Calculated properties

According to PET-OMat-S (machine-learned potential), Y₂ZnO₄ (yttrium zinc oxide) in R3m has a cell volume per atom of 14.7 A^3/atom.
At the PBE+U level, Cs2LiGdCl6 in Fm-3m shows a cell volume per atom of 30.4 A^3/atom.
At the PET-OMAD-S (machine-learned potential) level, BrF₅Li₆ in P2/m (at 2 GPa) shows a cell volume per atom of 10.3 A^3/atom.
At the SevenNet-l3i5 (machine-learned potential) level, MnAuP (manganese gold phosphide) in P6̄2m (remark: doubtful: it relaxed to a cell whose proportions differ from the given one's by over 8%) shows a cell volume per atom of 16.3 A^3/atom.
According to GFN1-xTB (tight binding), ScGa₃O₆ (scandium gallium oxide) in Cm has a cell volume per atom of 10.3 A^3/atom.
Experimentally, CMnO3 (R-3c) has a volume of 10.28 Å³/atom (diffraction). At the DFT (PBE) level, calcite-type CMnO₃ shows a cell volume per atom of 10.5 A^3/atom.
According to PW91, HgSnS₂ (mercury tin sulfide) in P4/mmm has a cell volume per atom of 22.7 A^3/atom.
According to DFT (PBEsol), Cd₃Mg₃SeTe₅ in P3m1 (+2.4% biaxial strain in the (10-10) plane) has a cell volume per atom of 33.4 A^3/atom.
At the DFT (LDA) level, intermetallic Au₃Cu₃In₂ in Amm2 shows a cell volume per atom of 15.6 A^3/atom.
As measured, GeO2 (P42/mnm) has a volume of 9.21 Å³/atom (diffraction). According to PET-MAD-S 1.6 (machine-learned potential), beta-quartz GeO2 in P6222 has a cell volume per atom of 16.4 A^3/atom.
At the PET-MAD-S 1.6+D3(BJ) (machine-learned potential) level, InGaAlSb₃ (indium gallium aluminum antimonide) in P3m1 (+2% uniaxial strain along [1-100]) shows a cell volume per atom of 30.9 A^3/atom.
According to DFT (PBEsol), Cd₄SSeTe₂ in Pm (-2.4% biaxial strain in the (001) plane) has a cell volume per atom of 29.6 A^3/atom.
According to GFN1-xTB (tight binding), SnGe₇ (tin germanide) in P3m1 (-1.5% biaxial strain in the (0001) plane) has a cell volume per atom of 24.8 A^3/atom.
At the PBE+D3(BJ) level, NbS₂Se₂W in P3m1 shows a cell volume per atom of 19.2 A^3/atom.
As measured, unstrained Ag (P63/mmc) has a volume of 17.81 Å³/atom (diffraction). At the DFT (PBEsol) level, hexagonal close-packed Ag (+3% biaxial strain in the (0001) plane) shows a cell volume per atom of 17.3 A^3/atom.
As measured, AgBiS2 (P-3m1) has a volume of 22.79 Å³/atom (diffraction). According to rev-vdW-DF2, AgBiS₂ (silver bismuth sulfide) in P3m1 has a cell volume per atom of 27.8 A^3/atom.
According to MACE-MPA-0 (machine-learned potential), Ge₂Si in I4̄m2 (+2% biaxial strain in the (001) plane) has a cell volume per atom of 22.6 A^3/atom.
At the DFT (r2SCAN) level, Hg2STe in P3m1 (-2% biaxial strain in the (0001) plane) shows a cell volume per atom of 30.0 A^3/atom.
As measured, SnO2 (P42/mnm) has a volume of 11.91 Å³/atom (diffraction). According to DFT (PBE), alpha-PbO2-type SnO2 in Pbcn has a cell volume per atom of 12.4 A^3/atom.
According to PBE+D3(BJ), B₃Ga₃N₅P in P3m1 has a cell volume per atom of 9.7 A^3/atom.
In experiments on Hf2Pd (I4/mmm), the volume is 19.48 Å³/atom (diffraction). According to DFT (LDA), intermetallic Hf₂Pd in I4/mmm has a cell volume per atom of 18.3 A^3/atom.
At the DFT (PBEsol) level, Al₃As₄In₂Sb in R3m (-0.8% uniaxial strain along [11-20]) shows a cell volume per atom of 26.1 A^3/atom.
At the PET-OMAD-S (machine-learned potential) level, CaHf₂W₂S₆ (calcium hafnium tungsten sulfide) in P4/mmm shows a cell volume per atom of 18.9 A^3/atom.
At the DFT (PBEsol) level, AlV in P-6m2 (+0.75% biaxial strain in the (0001) plane) shows a cell volume per atom of 14.3 A^3/atom.
According to rev-vdW-DF2, HfNb₂VC₄ (hafnium niobium vanadium carbide) in R3m (+1% biaxial strain in the (0001) plane) has a cell volume per atom of 11.1 A^3/atom.
According to DFT (PBEsol), LaZrNO2 in Pmma has a cell volume per atom of 14.2 A^3/atom.
According to SevenNet-l3i5 (machine-learned potential), Hf2MnCo in I4/mmm has a cell volume per atom of 15.6 A^3/atom.
According to SevenNet-0 (machine-learned potential), NiPt₃Si₄ (nickel platinum silicide) in Pm (+3% biaxial strain in the (100) plane) has a cell volume per atom of 15.0 A^3/atom.
According to PET-OMAD-S (machine-learned potential), Hf₃Ta₂Nb₂N₇ (hafnium tantalum niobium nitride) in R3m has a cell volume per atom of 10.8 A^3/atom.
In experiments on unstrained CNb (Fm-3m), the volume is 11.16 Å³/atom (diffraction). According to DFT (PBEsol), B1 CNb (-4.5% biaxial strain in the (111) plane) has a cell volume per atom of 10.4 A^3/atom.
At the DFT (PBEsol) level, intermetallic Cu₃Pt in Imm2 shows a cell volume per atom of 12.5 A^3/atom.
When RbGeBr3 (Pna21) at ambient pressure is measured, the volume is 34.80 Å³/atom (diffraction). At the PET-OMat-S (machine-learned potential) level, RbGeBr3 in Pm-3m (at 2 GPa) shows a cell volume per atom of 32.2 A^3/atom.